{"compound": "Lu2In2GaN5", "space_group": "R-3m", "method": "DFT-PBEsol", "volume [Å³/atom]": 12.1}
{"compound": "LiAgPb2Br6", "space_group": "R3", "system": "on the lattice of LiAgPb2Cl6", "method": "DFT-r2SCAN", "remark": "without LO-TO splitting", "top optical phonon [cm-1]": 310}
{"compound": "InAlP2", "space_group": "P-4m2", "system": "+0.5% biaxial strain in the (110) plane", "method": "DFT-r2SCAN", "computed band gap [eV]": 1.85, "experimental value": "Al0.5In0.5P (alloy, F-43m): smallest direct gap 2.61 eV (film, 6e+17 carriers per cm³, p-type cladding layer in laser structure, photoreflectance)"}
{"compound": "CoSiN2", "space_group": "P6_3/mmc, #194", "system": "cell parameters taken from CoCN2", "method": "vdW-DF2", "lowest optical phonon at the zone centre (negative if imaginary) [cm⁻¹]": -248.9}
{"compound": "Ta-Ni compound Ta2Ni", "space_group": "P4/nmm, #129", "method": "MACE-MPA-0 (machine-learned potential)", "volume [Å³/atom]": 15.7, "experimental value": "Ta2Ni (I4/mcm): volume 15.55 Å³/atom (diffraction)"}
{"compound": "V-W compound VW2", "space_group": "I4/mmm, #139", "system": "+3% [001]/[110] shear strain", "method": "rev-vdW-DF2", "density of states within about 0.2 eV of the Fermi level [states/eV per atom]": 0.460, "mean Fermi velocity [10⁵ m/s]": 6.787, "energy relative to the unstrained cell [meV/atom]": 4.359, "shear stress [GPa]": 3.005}
{"compound": "trigonal Se", "system": "uniaxial strain ∥ [1-100]: +1.5%", "method": "MACE-MPA-0+D3(BJ) (machine-learned potential)", "volume [Å³/atom]": 28.9, "experimental value": "unstrained Se (P3221): volume 27.10 Å³/atom (diffraction)"}
{"compound": "Sr3SSe2", "space_group": "P-3m1, #164", "system": "uniaxial strain ∥ [1-100]: -0.5%", "method": "DFT-PBEsol", "remark": "without LO-TO splitting", "top optical phonon [cm-1]": 232}
{"compound": "strontium ruthenium germanide SrRu2Ge2", "space_group": "I4/mmm, #139", "method": "rev-vdW-DF2", "volume [Å³/atom]": 19.5}
{"compound": "In2Al2Te3S3", "space_group": "Cm, #8", "method": "r2SCAN+D3(BJ)", "energy of formation [eV/atom]": -0.65}
{"compound": "Ni-Cu compound NiCu8", "space_group": "I4/mmm, #139", "method": "DFT-r2SCAN", "volume [Å³/atom]": 11.3}
{"compound": "InAl3N2P2", "space_group": "P3m1, #156", "method": "rMS-RPBEl", "energy of formation [eV/atom]": -0.34}
{"compound": "InGaS2Te", "space_group": "Cc, #9", "method": "r2SCAN+D3(BJ)", "remark": "doubtful: it includes the strain energy of another functional's geometry", "energy of formation [eV/atom]": -0.71}
{"compound": "GeSiC2", "space_group": "P-4m2, #115", "system": "+2% isotropic strain within the (001) plane", "method": "DFT-PBEsol", "volume [Å³/atom]": 11.4}
{"compound": "titanium vanadium arsenide TiVAs", "space_group": "P4/nmm, #129", "method": "SCAN", "density of states within about 0.2 eV of the Fermi level [states/eV per atom]": 0.553}
{"compound": "KTl3F4", "space_group": "Pm", "method": "PBEsol+D3", "volume [Å³/atom]": 19.8}